DFT results

Task: estimate the PET-OMAD-S (machine-learned potential) result for InAl2N2P (P3m1).
Answer: c44 46.88 GPa, Poisson's ratio νH in the Hill approximation 0.323, empirically estimated Vickers hardness 7.289 GPa, polycrystalline longitudinal sound velocity 6.663 km s⁻¹, speed of sound (shear waves, polycrystal) 3.407 km s⁻¹ and Debye temperature from elastic constants 459.1 K

Task: estimate the DFT-HSE06 result for monoclinic Fe2Co2Ni5Au3 (Cm).
Answer: average DOS within approximately ±0.4 eV of the Fermi level 0.295 states/eV per atom, electron spin polarization in an energy window around EF -30.43 % and largest local spin magnetic moment μ_spin 3.458 μB

Q: What does DFT-PBEsol give for tetragonal CuAl6 (I4/mmm) (-1.5% (001) biaxial strain)?
A: The calculated Eg is 0.00 eV.

Q: What does MS-B86bl give for Fe2AlB2 MAB phase (moments aligned ↑↑↓) (remark: doubtful)?
A: The energy relative to the FM-initialized state is 95.69 meV per Fe atom.

Task: estimate the PET-OMat-S (machine-learned potential) result for orthorhombic Ti2MoN3 (Immm).
Answer: softest optical mode frequency at q = 0 (negative if unstable) -170.5 cm⁻¹

Q: What does DFT-PBEsol give for Mn4CoRh7Al4 (P-43m)?
A: The magnetic moment per atom is 1.02 Bohr magnetons per atom.

Q: What does r2SCAN+D3(BJ) give for monoclinic C7H9N (C2/c) (under 1.5 GPa pressure)?
A: The volume per atom is 7.9 Å³ per atom.
In experiments on C7H9N (C2/c) at ambient pressure, the volume is 9.41 Å³/atom (150 K, diffraction).

Task: estimate the DFT-r2SCAN result for monoclinic HfTaV2C4 (C2/m) (+1.5% [100] uniaxial strain).
Answer: volume per atom 10.4 Å³ per atom

Task: estimate the r2SCAN+D3(BJ) result for Ge2S3Se (Pm).
Answer: harmonic mean of the directional hole effective masses 0.501 m0

Task: estimate the DFT-r2SCAN result for Ga3B3As4Bi2 (P3m1) (+1.5% uniaxial strain along [11-20]).
Answer: E(ε) − E(0) 1.769 meV per atom and applied uniaxial stress (σ > 0 for tension) 1.907 GPa

Q: What does DFT-r2SCAN give for monoclinic LiSeO2F (P21/m)?
A: The electron band mass is 2.38 m0.

Q: What does DFT-HSE06 give for PtNi3S6 (R3)?
A: The calculated Eg is 0.00 eV.

Task: estimate the revPBE0 result for Rb3Cs3Cd6AsP5 (P31m) (-1.5% uniaxial strain along [1-100]).
Answer: calculated smallest direct gap 1.502 eV

Q: What does DFT-r2SCAN give for rhombohedral La2VNiO6 (R-3) (+0.5% (0001) biaxial strain) (remark: not the ground state)?
A: The (0001) out-of-plane strain is -0.421 %.

Q: What does DFT-r2SCAN give for Mg2Sc2MnS6 (C2/m)?
A: The volume per atom is 19.4 Å³ per atom.

Task: estimate the r2SCAN+D3(BJ) result for monoclinic C18H10Cl2N2O4 (P21/c) (remark: without LO-TO splitting).
Answer: maximum zone-center phonon frequency (no LO-TO splitting) 3227 cm⁻¹

Task: estimate the HSE12 result for orthorhombic ordered CdSe0.25S0.75 (Cmmm).
Answer: calculated smallest direct gap 1.125 eV

Q: What does DFT-r2SCAN give for MoMn2Al5 (I4/mmm) (-4.5% uniaxial strain along [100])?
A: The average DOS within approximately ±0.2 eV of the Fermi level is 0.460 states/eV per atom, the electron spin polarization in an energy window around EF is 13.54 %, the largest local spin magnetic moment μ_spin is 2.772 μB, the E(ε) − E(0) is 11.55 meV per atom and the applied uniaxial stress (σ > 0 for tension) is -4.748 GPa.

Q: What does DFT (LDA) give for cotunnite (lead dichloride)?
A: The harmonic mean of the directional hole effective masses is 2.085 m0.

Task: estimate the RS-DDH result for CsAgF6 (R-3).
Answer: calculated Eg 6.14 eV

Task: estimate the DFT-HSE06 result for monoclinic FeBi2F8 (C2/m) (+0.5% (001) biaxial strain).
Answer: largest local spin magnetic moment μ_spin 3.598 μB, E(ε) − E(0) 0.259 meV per atom and mean in-plane stress (negative in compression) 0.506 GPa

Q: What does DFT-r2SCAN give for hexagonal HfMoN2 (P-6m2) (under 12 GPa pressure)?
A: The average DOS within approximately ±0.2 eV of the Fermi level is 0.338 states/eV per atom.

Q: What does HSE06+D3 give for trigonal Ga5Al3Te3Se5 (P3m1) (under 0.5 GPa pressure)?
A: The a-axis lattice constant is 3.861 Å, the lattice parameter c is 33.03 Å, the crystal density is 4.700 g/cm3, the mean nearest-neighbour distance is 2.494 Å, the shortest Te–X distance (X in the first shell) is 2.605 Å and the maximum first-shell bond length around tellurium is 2.606 Å.

Task: estimate the DFT (LDA) result for tetragonal sodium metaniobate (P4mm) (under +1.8% shear between [001] and [110]).
Answer: calculated smallest direct gap 2.725 eV
As measured, unstrained NaNbO3 (Pbcm) has a smallest direct gap of 4.45 eV (295 K, spectroscopic ellipsometry).

Task: estimate the DFT-r2SCAN result for CrVO4-type gallium(III) phosphate (Cmcm) (same cell size and shape as AlPO4).
Answer: Debye temperature from elastic constants 718.6 K

Task: estimate the AM05 result for tetragonal Au4Zn2Al (I4/mmm) (remark: doubtful: it relaxed to a cell whose proportions differ from the given one's by over 8%).
Answer: volume per atom 16.5 Å³ per atom

Task: estimate the DFT-r2SCAN result for Na2CrO4 (R-3) (+0.5% biaxial strain in the (0001) plane).
Answer: (0001) out-of-plane strain -0.295 %

Task: estimate the DFT-PBEsol result for BeCd5Te6 (P3m1).
Answer: electron band mass 0.08 m0

Q: What does DFT-PBEsol give for Al3VC2P2 (P-3m1)?
A: The volume per atom is 11.8 Å³ per atom.

Q: What does rSCAN give for rhombohedral Y4N3 (R-3m) (under 16 GPa pressure) (remark: doubtful: the average over energy may be far from the value at the Fermi level itself, and can even change the other way)?
A: The average DOS within approximately ±0.2 eV of the Fermi level is 0.226 states/eV per atom.

Task: estimate the DFT-PBEsol result for Hg2SiS4 (I-42m).
Answer: electron band mass 0.19 m0

Task: estimate the DFT-PBEsol result for cubic MgZrPdAg (F-43m).
Answer: volume per atom 17.7 Å³ per atom